DFT results

When SnZrBa2O6 (Fm-3m) is calculated with WC, the V/N is 14 Å³ per atom.
When MgCoB (P4/nmm) is calculated with DFT-PBEsol, the V/N is 11 Å³ per atom.
We ran HSE12s on Ir4Co4RhTi3 (P2/m) (remark: doubtful: the cell isn't fully relaxed) and found that its V/N is 14 Å³ per atom.
We ran PET-OMat-S (machine-learned potential) on BiSn2AuNi3 (P1) and found that its V/N is 18 Å³ per atom.
When ZrBaP2 (R-3m) is calculated with DFT-PBEsol, the V/N is 24 Å³ per atom.
When Rh3Ru3Ta2 (Pm) is calculated with DFT-HSE06, the V/N is 14 Å³ per atom.
In the lab, CrAgP2S6 (P2/c) shows a volume of 20.32 Å³/atom (diffraction). We ran r2SCAN+rVV10 on CrAgP2S6 (P2/c) (remark: not the ground state) and found that its V/N is 20 Å³ per atom.
In the lab, NiS2 (Pa-3) shows a volume of 15.24 Å³/atom (135 K, diffraction). When NiS2 (Pnnm) is calculated with r2SCAN+rVV10, the V/N is 15 Å³ per atom.
As measured, LiH2N (I-4) has a volume of 8.15 Å³/atom (diffraction). We ran rVV10 on LiH2N (C2/c) and found that its V/N is 8 Å³ per atom.
When Mo2S3Se (Pmc21) is calculated with HSE06+D3, the V/N is 18 Å³ per atom.
We ran EAM (force field) on Cu4Pd7Ti (P-3m1) and found that its V/N is 14 Å³ per atom.
We ran PET-MAD-S 1.6 (machine-learned potential) on Mg3Ba (P63/mmc) and found that its V/N is 34 Å³ per atom.